Computed values

an independent-particle absorption spectrum (r2SCAN+rVV10, shifted to HSE06's gap) gives InSbO<sub>4</sub> [No. 65] a calculated height of the onset of absorption above the band gap of 0.77 eV, a birefringence at 589 nm of 0.101 and a refractive index at 589 nm of 2.00.

Measurements on Si2O3 (phase not stated) find a refractive index of 1.55 (film, within transparency range). an independent-particle absorption spectrum (r2SCAN, shifted to HSE06's gap) gives Si2O3 [R-3c] (gap: HSE06, wavelength: 589, thickness: 500) a calculated height of the onset of absorption above the band gap of 0.07 eV, a refractive index at 589 nm of 1.63 and a birefringence at 589 nm of 0.024.

an independent-particle absorption spectrum (r2SCAN, shifted to G0W0's gap) predicts that Sn<sub>6</sub>SiO<sub>8</sub> [No. 216] has a calculated height of the onset of absorption above the band gap of 0.50 eV, a birefringence at 589 nm of 0.000 and a refractive index at 589 nm of 2.25.

In the lab, WS2 (P63/mmc) shows a size of the birefringence of 1.31 (roughly, optically negative, for light of 1,550 nm, by spectroscopic ellipsometry, on exfoliated multilayer flakes). In the lab, WS2 (layered, uniaxial, P63/mmc) shows a refractive index of 2.44 (at 1550 nm, along c, spectroscopic ellipsometry). an independent-particle absorption spectrum (r2SCAN+rVV10, shifted to HSE06's gap) predicts that WS<sub>2</sub> [No. 190] (gap: HSE06, wavelength: 589, thickness: 500) has a calculated height of the onset of absorption above the band gap of 0.62 eV, a refractive index at 589 nm of 3.62 and a birefringence at 589 nm of 1.129.

an independent-particle absorption spectrum (r2SCAN, shifted to HSE06's gap) predicts that Tc<sub>2</sub>AcLaO<sub>10</sub> [No. 115] has a calculated height of the onset of absorption above the band gap of 0.16 eV, a birefringence at 589 nm of 0.190 and a refractive index at 589 nm of 2.22.

an independent-particle absorption spectrum (r2SCAN, shifted to HSE06's gap) predicts that TiHfMg<sub>2</sub>Cu<sub>4</sub>O<sub>8</sub> [No. 5] has a calculated height of the onset of absorption above the band gap of 0.06 eV, a birefringence at 589 nm of 0.159 and a refractive index at 589 nm of 2.38.

an independent-particle absorption spectrum (r2SCAN, shifted to HSE06's gap) predicts that Sn<sub>3</sub>Zn<sub>2</sub>Te<sub>5</sub> [No. 160] has a calculated height of the onset of absorption above the band gap of 0.38 eV, a birefringence at 589 nm of 0.307 and a refractive index at 589 nm of 5.29.

an independent-particle absorption spectrum (r2SCAN, shifted to HSE06's gap) gives Ca2Hf5O12 [C2] a calculated height of the onset of absorption above the band gap of 0.27 eV, a birefringence at 589 nm of 0.127 and a refractive index at 589 nm of 2.01.

an independent-particle absorption spectrum (r2SCAN+D4, shifted to HSE06's gap) predicts that Ge<sub>11</sub>S<sub>14</sub> [No. 38] has a calculated height of the onset of absorption above the band gap of 0.16 eV, a birefringence at 589 nm of 0.114 and a refractive index at 589 nm of 2.58.

an independent-particle absorption spectrum (r2SCAN, shifted to HSE06's gap) predicts that HgCuK<sub>2</sub>SiAs<sub>3</sub> [No. 6] has a calculated height of the onset of absorption above the band gap of 0.28 eV, a birefringence at 589 nm of 1.680 and a refractive index at 589 nm of 3.22.

r2SCAN+U gives Ag2CoFeO4 [R-3m] (gap: own, wavelength: 193, thickness: 500) a calculated height of the onset of absorption above the band gap of 0.25 eV, a calculated Kane energy of the transition across the least direct gap of 0.03 eV, a refractive index at 193 nm of 1.20 and a birefringence at 193 nm of 0.077.

an independent-particle absorption spectrum (r2SCAN+D4, shifted to HSE06's gap) gives Ga2Ge2SeS [P3m1] a calculated height of the onset of absorption above the band gap of 0.48 eV, a birefringence at 589 nm of 0.040 and a refractive index at 589 nm of 3.20.

an independent-particle absorption spectrum (r2SCAN, shifted to HSE06's gap) gives K6LiCu3Si2As6 [R32] a calculated height of the onset of absorption above the band gap of 0.06 eV, a birefringence at 589 nm of 1.388 and a refractive index at 589 nm of 3.26.

an independent-particle absorption spectrum (r2SCAN+rVV10, shifted to HSE06's gap) gives AlGa<sub>2</sub>Mg<sub>6</sub>LiTe<sub>9</sub> [No. 8] (gap: HSE06, wavelength: 589, thickness: 500) a calculated height of the onset of absorption above the band gap of 0.28 eV, a refractive index at 589 nm of 2.71 and a birefringence at 589 nm of 0.171.

an independent-particle absorption spectrum (r2SCAN, shifted to HSE06+D3's gap) gives CdTe [No. 160] a calculated height of the onset of absorption above the band gap of 0.05 eV.

an independent-particle absorption spectrum (r2SCAN, shifted to HSE06's gap) gives Be<sub>3</sub>Si<sub>6</sub>H<sub>8</sub>F<sub>6</sub> [No. 5] a calculated height of the onset of absorption above the band gap of 0.52 eV, a birefringence at 589 nm of 0.465 and a refractive index at 589 nm of 1.91.

an independent-particle absorption spectrum (r2SCAN, shifted to HSE06's gap) gives GaIn<sub>2</sub>SiS<sub>3</sub> [No. 164] a calculated height of the onset of absorption above the band gap of 0.12 eV, a birefringence at 589 nm of 0.191 and a refractive index at 589 nm of 2.90.

an independent-particle absorption spectrum (r2SCAN, shifted to G0W0's gap) gives Rb4Re2O9 [P1] (gap: G0W0, wavelength: 470, thickness: 500) a calculated height of the onset of absorption above the band gap of 0.09 eV, a refractive index at 470 nm of 1.76 and a birefringence at 470 nm of 0.091.

an independent-particle absorption spectrum (r2SCAN, shifted to G0W0's gap) gives HfDyN<sub>2</sub>I [No. 156] (remark: 4f levels left out) a calculated height of the onset of absorption above the band gap of 0.94 eV, a birefringence at 589 nm of 0.151 and a refractive index at 589 nm of 2.53.

an independent-particle absorption spectrum (r2SCAN, shifted to HSE06's gap) gives La<sub>3</sub>Ge<sub>6</sub>N<sub>11</sub> [No. 100] (gap: HSE06, wavelength: 589, thickness: 500) a calculated height of the onset of absorption above the band gap of 0.26 eV, a refractive index at 589 nm of 2.34 and a birefringence at 589 nm of 0.045.

an independent-particle absorption spectrum (r2SCAN, shifted to HSE06's gap) predicts that LiBO<sub>2</sub> [No. 57] (gap: HSE06, wavelength: 589, thickness: 500) has a calculated height of the onset of absorption above the band gap of 0.13 eV, a refractive index at 589 nm of 1.60 and a birefringence at 589 nm of 0.099.

an independent-particle absorption spectrum (r2SCAN, shifted to HSE06's gap) predicts that Ag7HgZrNb7O24 [R3] (gap: HSE06, wavelength: 589, thickness: 500) has a calculated height of the onset of absorption above the band gap of 0.24 eV, a refractive index at 589 nm of 2.41 and a birefringence at 589 nm of 0.095.

DFT-r2SCAN predicts that Al<sub>3</sub>ZnAs<sub>3</sub>S [No. 31] (gap: own, wavelength: 589, thickness: 500) has a calculated height of the onset of absorption above the band gap of 0.36 eV, a calculated Kane energy of the transition across the least direct gap of 0.19 eV, a refractive index at 589 nm of 3.00 and a birefringence at 589 nm of 0.035.

an independent-particle absorption spectrum (r2SCAN, shifted to HSE06's gap) predicts that Lu<sub>2</sub>Pb<sub>2</sub>O<sub>5</sub> [No. 115] has a calculated height of the onset of absorption above the band gap of 0.50 eV, a birefringence at 589 nm of 0.005 and a refractive index at 589 nm of 2.28.

an independent-particle absorption spectrum (r2SCAN, shifted to HSE06's gap) predicts that Rb4Hf4Ge3O16 [P1] (gap: HSE06, wavelength: 420, thickness: 500) has a calculated height of the onset of absorption above the band gap of 0.13 eV, a refractive index at 420 nm of 1.67 and a birefringence at 420 nm of 0.006.

an independent-particle absorption spectrum (r2SCAN+rVV10, shifted to HSE06's gap) gives Ba<sub>3</sub>Ti<sub>3</sub>O<sub>12</sub>B<sub>2</sub> [No. 189] a calculated height of the onset of absorption above the band gap of 0.46 eV, a birefringence at 589 nm of 0.154 and a refractive index at 589 nm of 2.11.

an independent-particle absorption spectrum (r2SCAN, shifted to HSE06's gap) predicts that Sc(C<sub>2</sub>H<sub>3</sub>O<sub>3</sub>N<sub>2</sub>)(OH)F [No. 4] (gap: HSE06, wavelength: 589, thickness: 500) has a calculated height of the onset of absorption above the band gap of 0.18 eV, a refractive index at 589 nm of 1.64 and a birefringence at 589 nm of 0.188.

an independent-particle absorption spectrum (r2SCAN+rVV10, shifted to HSE06's gap) predicts that Ga<sub>2</sub>As<sub>2</sub>HBr [No. 160] has a calculated height of the onset of absorption above the band gap of 0.04 eV, a birefringence at 589 nm of 0.537 and a refractive index at 589 nm of 2.99.

an independent-particle absorption spectrum (r2SCAN, shifted to HSE06's gap) gives TiHfPb<sub>4</sub>O<sub>8</sub> [No. 117] a calculated height of the onset of absorption above the band gap of 0.35 eV, a birefringence at 589 nm of 0.039 and a refractive index at 589 nm of 2.37.

an independent-particle absorption spectrum (r2SCAN, shifted to HSE06's gap) predicts that Na6BP(PO4)2 [Imm2] has a calculated height of the onset of absorption above the band gap of 0.00 eV, a birefringence at 589 nm of 0.413 and a refractive index at 589 nm of 1.83.

an independent-particle absorption spectrum (r2SCAN, shifted to HSE06's gap) gives SrTa2Si4O14 [Cm] (gap: HSE06, wavelength: 589, thickness: 500) a calculated height of the onset of absorption above the band gap of 0.10 eV, a refractive index at 589 nm of 1.74 and a birefringence at 589 nm of 0.096.

an independent-particle absorption spectrum (r2SCAN, shifted to HSE06's gap) gives SiP<sub>4</sub>Se<sub>2</sub> [No. 2] a calculated height of the onset of absorption above the band gap of 0.01 eV, a birefringence at 589 nm of 0.462 and a refractive index at 589 nm of 2.79.